Formula & Space group & Case & Method & Calculated E_g [eV] & experiment \\
\hline
Ga5P2As3 & I-4m2 & - & HSE & 1.80 & GaAs0.6P0.4 (alloy, F-43m): band gap = 1.91 eV (300 K) \\
HfS2 & R-3m & at 0.5 GPa & LDA & 0.46 & HfS2 (P-3m1) at ambient pressure: band gap = 1.96 eV (indirect) \\